Calculated properties

Crystal	Space group	System	Theory	Remark	Result	lab value
Mg4Ag6InHg	P2/m	-	rev-vdW-DF2	-	calculated bandgap 0.0 eV	-
baddeleyite-type TiO2	No. 14	Mg-on-Ti substitution, 1 in 8	PBEsol	doubtful	substitution energy 6.0 eV	-
TiRuCoAl	F-43m	-	PBEsol	-	cell volume per atom 13 A^3/atom	-
orthorhombic Ru2PtCuAl2	No. 65	(010) surface plane, 12.6 Å film	HSE06	doubtful: it includes the strain energy of another functional's geometry	surface energy per unit area 2.6 J/m²	-
rhombohedral RbScTl2Cl6	No. 146	Co-on-Tl substitution (site 1 of 2), 1 in 6	BEEF-vdW	-	calculated maximum gap around the Fermi energy 0.927 eV; calculated highest occupied to lowest unoccupied eigenvalue gap 0.927 eV	-
Ca3Mg4Sc	P4/mmm	Ba substituting for Ca (next to 5 Ca, 8 Mg and 1 Sc), 1 in 12	PBEsol	-	substitution energy 0.2 eV	-
Mg3Ga	-	(111) film, about 12 Å thick, with In for the outermost Ga	LDA	doubtful	average DOS within approximately ±0.2 eV of the Fermi level 0.365 states/eV per atom	-
monoclinic MgNi6In5	No. 12	(100) surface plane, 13.1 Å film	r²SCAN	-	surface energy per unit area 1.1 J/m²	-
monoclinic KNO2	No. 14	(001) surface plane, 13.4 Å film	PBEsol	-	surface energy per unit area 0.1 J/m²	-
tetragonal CaPd4Sn2	No. 140	(101) surface plane, 5.8 Å film	optPBE-vdW	doubtful: it includes the strain energy of another functional's geometry	surface energy per unit area 1.0 J/m²	-
triclinic Sc3In7	No. 2	Nb-on-Sc substitution (next to 10 In and 2 Sc), 1 in 9	PBEsol	-	substitution energy 1.3 eV	-
orthorhombic-I ZrO2	-	-	PBEsol	-	cell volume per atom 11 A^3/atom	ZrO2 (P21/c): volume = 11.74 Å³/atom (diffraction)
rhombohedral PbSnRu2O6	No. 146	vanadium-on-Ru substitution (site 1 of 2), 1 in 6	PBEsol	-	average DOS within approximately ±0.4 eV of the Fermi level 0.594 states/eV per atom; spin polarization ratio near the Fermi energy -6.75 %; total magnetic moment per cell 1.055 μ_B; maximum spin magnetic moment on a single atom 0.390 μ_B	-
tetragonal Ta2Al	No. 140	-	HSE06	-	average DOS within approximately ±0.2 eV of the Fermi level 0.457 states/eV per atom	-
tetragonal HfRh2Al5	No. 139	(100) surface plane, 4.1 Å film	r²SCAN	-	vacuum work function 4.4 eV	-
orthorhombic KSmF4	No. 62	-	PBEsol	-	maximum spin magnetic moment on a single atom 4.864 μ_B	-
Ag3AuAl4S2Te6	P1	-	PET-OMAD-S+D3(BJ) (machine-learned potential)	-	B0 48 GPa	-
cubic MgPtCuIn	No. 216	(110) surface plane, 6.7 Å film	HSEsol	-	calculated bandgap 0.0 eV	-
GdGa2	P6/mmm	(11-20) surface, 6.3 Å film	PBEsol+SOC	-	surface energy per unit area 1.4 J/m²	-
tetragonal Pd12AgSn3	No. 123	-	r²SCAN	-	average DOS within approximately ±0.4 eV of the Fermi level 0.646 states/eV per atom	-
hexagonal MgYAl	No. 194	(10-10) surface plane, 8.7 Å film	r2SCAN+SOC	-	vacuum work function 3.6 eV	-
TaIr	Pmma	-	BLYP	-	average DOS within approximately ±0.4 eV of the Fermi level 0.777 states/eV per atom	-
monoclinic CsVCl6	No. 12	(010) surface plane, 6.9 Å film	WC	doubtful: it includes the strain energy of another functional's geometry	surface energy per unit area 0.0 J/m²	-
CaZr2TeO8	Cmmm	Ba substituting for Ca, 1 in 4	HSE06	-	substitution energy 2.4 eV	-